First-principles data

- PtIn2 in Fm-3m, +2.25% axial strain in the [110] direction: MACE-MPA-0 (machine-learned potential) (remark: without LO-TO splitting) ω_max(Γ) 133 cm-1
- In2Ga2S3Se in R3m: r2SCAN+D3(BJ) (remark: without LO-TO splitting) ω_max(Γ) 325 cm-1
- Fr6H2BrCl3 in Cm, (100) in-plane biaxial strain of -1.5%: PBEsol (remark: without LO-TO splitting) ω_max(Γ) 560 cm-1
- Hf3Pd2Zn in P4mm: MACE-MPA-0 (machine-learned potential) (remark: without LO-TO splitting) ω_max(Γ) 166 cm-1
- InGa5Bi6 in P3m1, under 8 GPa pressure: optPBE-vdW (remark: without LO-TO splitting) ω_max(Γ) 210 cm-1
- Cu5InSb in P4/mmm: PBEsol (remark: without LO-TO splitting) ω_max(Γ) 211 cm-1
- TiAl3-type TaPd3: HSE06 (remark: without LO-TO splitting) ω_max(Γ) 220 cm-1
- LaOsSi3 in I4mm: PET-MAD-S 1.6 (machine-learned potential) (remark: without LO-TO splitting) ω_max(Γ) 379 cm-1
- MoPt2Zn in P4/mmm: AM05 (remark: without LO-TO splitting) ω_max(Γ) 236 cm-1
- ZnS in P3m1: CHGNet 0.3.0+D3(BJ) (machine-learned potential) (remark: without LO-TO splitting) ω_max(Γ) 316 cm-1 [expt.: ZnS (F-43m): highest zone-centre phonon = 278 cm⁻¹ (at 16 K, by Raman scattering)]
- SnGe4 in R3m, under 6 GPa pressure: PBEsol (remark: without LO-TO splitting) ω_max(Γ) 298 cm-1
- Na2AgInSe2 in P-6m2: r2SCAN (remark: without LO-TO splitting) ω_max(Γ) 179 cm-1
- wolframite NiWO4, (100) biaxial strain, ε_∥ = +3%, ε_⊥ = 0: HSE06 (remark: not the ground state; without LO-TO splitting) ω_max(Γ) 884 cm-1 [expt.: unstrained NiWO4 (wolframite, monoclinic, P2/c): highest zone-centre phonon = 891 cm⁻¹ (powder, Raman)]
- Heusler ZrPd2Al in Fm-3m: WC (remark: without LO-TO splitting) ω_max(Γ) 241 cm-1
- Au2HgSiSSe3 in Cm, constrained to the Ag2HgSiSSe3 lattice: HSE06 (remark: without LO-TO splitting) ω_max(Γ) 484 cm-1
- Ag2Al2Se3Te in C2, -1% biaxial strain in the (001) plane: r2SCAN (remark: without LO-TO splitting) ω_max(Γ) 358 cm-1
- Ni2ScGe2 in I4/mmm: AM05 (remark: without LO-TO splitting) ω_max(Γ) 287 cm-1
- tetragonal TlInTe2 in I4/mcm: r2SCAN (remark: without LO-TO splitting) ω_max(Γ) 186 cm-1
- Mg5ZnS2Te4 in P3m1: HSE06 (remark: without LO-TO splitting) ω_max(Γ) 374 cm-1
- LuAl2Ga2N5 in R3m: SevenNet-l3i5 (machine-learned potential) (remark: without LO-TO splitting) ω_max(Γ) 747 cm-1
- CaZr2Ni2 in I4/mmm, constrained to the CaZr2Ir2 lattice: HISS (remark: without LO-TO splitting) ω_max(Γ) 205 cm-1
- Co3Ag2Cu in C2/m: PBEsol (remark: without LO-TO splitting) ω_max(Γ) 258 cm-1
- Pb4SSeTe2 in Pm: r2SCAN+rVV10 (remark: without LO-TO splitting) ω_max(Γ) 192 cm-1
- D022 VPd3, (001) in-plane biaxial strain of +2%: MACE-MPA-0 (machine-learned potential) (remark: without LO-TO splitting) ω_max(Γ) 188 cm-1
- Zn2TiO4 in Fd-3m: PBEsol (remark: without LO-TO splitting) ω_max(Γ) 741 cm-1 [expt.: Zn2TiO4 (alloy, Fd-3m): highest zone-centre phonon = 721 cm⁻¹ (295 K, polarized Raman)]
- AuMnS2 in R-3m, constrained to the AuCoS2 lattice: r2SCAN (remark: doubtful: the cells may be in different spin or electronic states, so their differences needn't come from the stated change; without LO-TO splitting) ω_max(Γ) 499 cm-1
- Ga5As2Sb3 in Imm2: PBEsol (remark: without LO-TO splitting) ω_max(Γ) 251 cm-1
- Pt4Au in R-3m: PET-OMAD-S (machine-learned potential) (remark: without LO-TO splitting) ω_max(Γ) 183 cm-1
- SnC in P3m1, (0001) in-plane biaxial strain of +1.6%: r2SCAN (remark: without LO-TO splitting) ω_max(Γ) 652 cm-1
- La2Zn2AsSbO2 in P4mm, (001) in-plane biaxial strain of +1.6%: HSE06 (remark: without LO-TO splitting) ω_max(Γ) 400 cm-1
- YTlSnI6 in P312, on the lattice of YTlGeI6: PBEsol (remark: without LO-TO splitting) ω_max(Γ) 171 cm-1
- BaScF5 in P4/mmm: PET-MAD-S 1.6 (machine-learned potential) (remark: without LO-TO splitting) ω_max(Γ) 476 cm-1